First-principles data

| Crystal | Symmetry | Theory | Bulk modulus B [GPa] | experiment |
|---|---|---|---|---|
| rubidium chromium selenide Rb2CrSe2 | Immm, orthorhombic | r2SCAN+rVV10 | 29 | - |
| SbAsTe3 | C2/m | r2SCAN+rVV10 | 25 | - |
| iron molybdenum oxide FeMo2O4 | Ima2, orthorhombic | r2SCAN | 181 | - |
| Li2 Mn1 O6 | R-3, rhombohedral | r2SCAN+U | 75 | - |
| manganese aluminum boride Mn3AlB | Pm-3m, cubic | r2SCAN | 98 | - |
| CaAl2O4 | Cmcm | r2SCAN | 199 | - |
| O3 Rb1 Sb1 | R-3, rhombohedral | r2SCAN | 69 | - |
| Re-Fe-Pd compound Re2FePd | P-6m2, hexagonal | r2SCAN | 267 | - |
| Nb-Mn-Al compound Nb2MnAl5 | P4/nmm, tetragonal | r2SCAN | 127 | - |
| Ti3Si4 | Cmcm | r2SCAN | 142 | - |
| potassium iron antimonide KFe2Sb2 | Cmmm, orthorhombic | r2SCAN | 28 | - |
| Fe4 In2 Na1 O12 Sb1 | Pmma, orthorhombic | r2SCAN+U | 169 | - |
| Pd-Pt-Cu compound PdPt3Cu6 | P21/m, monoclinic | r2SCAN | 195 | - |
| Cu3Fe2W2O12 | Pn-3 | r2SCAN+U | 214 | - |
| cobalt platinum boride Co7Pt2B | Cmcm, orthorhombic | r2SCAN | 204 | - |
| magnesium aluminum oxide MgAl2O4 | R3m, rhombohedral | r2SCAN | 198 | MgAl2O4 (Fd-3m): bulk modulus = 197.4 GPa (293 K, resonant sphere technique) |
| yttrium palladium germanide YPdGe | Imm2, orthorhombic | r2SCAN | 105 | - |
| B4 C1 | Cmc21, orthorhombic | r2SCAN | 245 | B4 C1 (R-3m): bulk modulus = 240 GPa (ceramic, 298 K, sample density 2514 kg/m3, ultrasonic) |
| lead bismuth magnesium oxide PbBi2MgO8 | P2, monoclinic | r2SCAN | 132 | - |
| magnesium molybdenum nitride Mg3MoN4 | P-1, triclinic | PBEsol | 148 | - |
| copper cadmium aluminum selenide CuCd2AlSe4 | I-42m, tetragonal | r2SCAN | 60 | - |
| beta-LiAsSe2 | - | r2SCAN | 22 | - |
| magnesium chromium ruthenium oxide Mg2CrRuO6 | R3, rhombohedral | r2SCAN+U | 197 | - |
| hafnium selenide HfSe | P63/mmc, hexagonal | r2SCAN+rVV10 | 129 | - |
| Ta7Bi | Pm-3 | r2SCAN | 193 | - |
| Th3P4-type Ti3N4 | - | r2SCAN | 148 | bulk modulus = 290 GPa (X-ray P-V equation of state in a diamond anvil cell) |
| Mn-Al compound Mn2Al5 | P4/mbm, tetragonal | r2SCAN | 103 | - |
| La4Ti2ReO12 | R-3 | r2SCAN+U | 165 | - |
| Ba3 Fe2 Ge2 N6 Ti2 Zr1 | P4/nmm, tetragonal | PBEsol | 129 | - |
| Fe2Al7Si2 | P21/c | r2SCAN | 125 | - |
| copper chromium oxide CuCrO3 | Im-3, cubic | r2SCAN+U | 228 | - |
| silver titanium fluoride AgTiF6 | P-1, triclinic | r2SCAN | 20 | - |